{"formula": "Ag2CdSiS2Se2", "sg": "Fmm2", "xc": "BEEF-vdW", "volume [Å³/atom]": 25.3}
{"formula": "gold silver fluoride (AuAgF6)", "sg": "R-3", "xc": "BEEF-vdW", "remark": "doubtful: it relaxed to a cell whose proportions differ from the given one's by over 8%", "volume [Å³/atom]": 16.2}
{"formula": "ordered In0.25Al0.75Sb", "sg": "P-43m", "case": "at 1 GPa", "xc": "DFT-LDA", "volume [Å³/atom]": 29.5}
{"formula": "CoAsO4", "sg": "C2/m", "case": "+2.4% biaxial strain in the (100) plane", "xc": "HSE06+D3(BJ)", "volume [Å³/atom]": 10.4}
{"formula": "barium silver phosphide (Ba2AgP)", "sg": "R-3m", "xc": "HSE06 hybrid DFT", "volume [Å³/atom]": 39.6}
{"formula": "lanthanum lutetium niobium oxide (LaLuNb2O8)", "sg": "Cm", "case": "-1% biaxial strain in the (001) plane", "xc": "PET-MAD-S 1.6 (machine-learned potential)", "volume [Å³/atom]": 13.1}
{"formula": "YAu5 intermetallic", "sg": "F-43m", "xc": "AM05+U", "volume [Å³/atom]": 18.8}
{"formula": "RhPdAg4 intermetallic", "sg": "Pmmm", "xc": "SevenNet-0 (machine-learned potential)", "volume [Å³/atom]": 16.9}
{"formula": "zinc selenide", "sg": "R3m", "case": "+2% biaxial strain in the (0001) plane", "measured": "unstrained ZnSe (F-43m): volume = 22.55 Å³/atom (diffraction)", "xc": "HSE06 hybrid DFT", "volume [Å³/atom]": 23.8}
{"formula": "MoNi5 intermetallic", "sg": "Cmmm", "case": "at 4 GPa", "xc": "DFT (PBEsol)", "volume [Å³/atom]": 10.9}
{"formula": "stannite-type Cu2CdGeTe4", "xc": "DFT-LDA", "volume [Å³/atom]": 27.6}
{"formula": "strontium palladium oxide (Sr2Pd3O5)", "sg": "Cmmm", "xc": "DFT (PBEsol)", "volume [Å³/atom]": 14.0}
{"formula": "palladium copper antimonide (PdCuSb2)", "sg": "P-3m1", "xc": "vdW-DF2", "volume [Å³/atom]": 23.2}
{"formula": "AlBN2", "sg": "P-4m2", "case": "at 6 GPa", "xc": "SCAN", "volume [Å³/atom]": 7.8}
{"formula": "tin tungsten molybdenum sulfide (SnWMoS6)", "sg": "Cm", "case": "+2% uniaxial strain along [010]", "xc": "r2SCAN+D3(BJ)", "volume [Å³/atom]": 19.9}
{"formula": "aluminum indium sulfide (AlInS3)", "sg": "Cc", "xc": "PET-OMat-S+D3(BJ) (machine-learned potential)", "volume [Å³/atom]": 26.2}
{"formula": "CsRbAs2H2", "sg": "Cm", "xc": "DFT-LDA", "volume [Å³/atom]": 24.4}
{"formula": "Mo3SSe4Te", "sg": "Cm", "xc": "DFT-LDA", "volume [Å³/atom]": 20.2}
{"formula": "Zn3PdAg intermetallic", "sg": "C2/c", "case": "at 7.5 GPa", "xc": "r2SCAN+D3(BJ)+SOC", "volume [Å³/atom]": 13.6}
{"formula": "In2Al2Sb3As", "sg": "R3m", "xc": "PBEsol+SOC", "volume [Å³/atom]": 30.2}
{"formula": "Cd2Sn2As2BiSb", "sg": "C2", "xc": "r2SCAN meta-GGA", "volume [Å³/atom]": 32.2}
{"formula": "HgGa4As4Se", "sg": "R3m", "xc": "SCAN+rVV10", "volume [Å³/atom]": 23.6}
{"formula": "barium hexafluorostannate", "sg": "Fm-3m", "case": "-1.6% biaxial strain in the (001) plane", "xc": "PET-MAD-S 1.6 (machine-learned potential)", "volume [Å³/atom]": 23.3}
{"formula": "In4SnPb3 intermetallic", "sg": "C222", "xc": "DFT (PBEsol)", "volume [Å³/atom]": 27.6}